First-principles data

When monoclinic cesium potassium actinium telluride CsK2Ac3Te6 (C2/m, no. 12) is calculated with GGA-PBEsol, the mean electronic relative permittivity is 5.912 and the long-wavelength refractive index (mean over directions) is 2.431.
We ran HSE06 hybrid DFT on trigonal Ga3AlN3P (P3m1, no. 156) and found that its lowest optical phonon at the zone centre (negative if imaginary) is 86.92 cm⁻¹.
We ran optPBE-vdW on orthorhombic lead zinc sulfide PbZnS2 (Pmn2_1, no. 31) (remark: without LO-TO splitting) and found that its top optical phonon is 316 cm-1.
We ran GGA-PBEsol on orthorhombic gold tin antimonide AuSnSb2 (Cmmm, no. 65) (at 2 GPa) and found that its lattice constant a is 5.838 Å, its lattice constant b is 8.160 Å, its lattice constant c is 4.124 Å, its density is 9.453 g/cm³, its mean distance to the nearest neighbour is 2.794 Å and its shortest distance from Au to its first shell of neighbours is 2.752 Å.
When trigonal cesium yttrium tin chloride CsYSnCl6 (P312, no. 149) (-0.75% biaxial strain in the (0001) plane) is calculated with HSE06 hybrid DFT, the computed band gap is 4.83 eV.
When BeCd2Te3 (P3m1) is calculated with GGA-PBEsol, the computed band gap is 1.10 eV.
When monoclinic copper titanium sulfide Cu2TiS3 (C2/m, no. 12) is calculated with HSE06 hybrid DFT, the computed smallest direct gap is 1.366 eV.
We ran r2SCAN meta-GGA on tetragonal tantalum silicide Ta3Si4 (I4/mmm, no. 139) and found that its density of states within about 0.2 eV of the Fermi level is 0.386 states/eV per atom.
We ran HSE06 hybrid DFT on cubic CdPo (F-43m, no. 216) and found that its volume is 38.6 Å³/atom. Experiment gives it a volume of 37.01 Å³/atom (diffraction).
When monoclinic tantalum vanadium nitride Ta4V2N3 (C2/m, no. 12) is calculated with r2SCAN meta-GGA, the computed band gap is 0.00 eV.
When tetragonal intermetallic Pd3In2 (I4/mmm, no. 139) is calculated with r2SCAN meta-GGA, the energy of formation is -0.55 eV/atom.
When triclinic ordered SnS0.5Se1.5 (P-1, no. 2) is calculated with rev-vdW-DF2, the volume is 26.8 Å³/atom.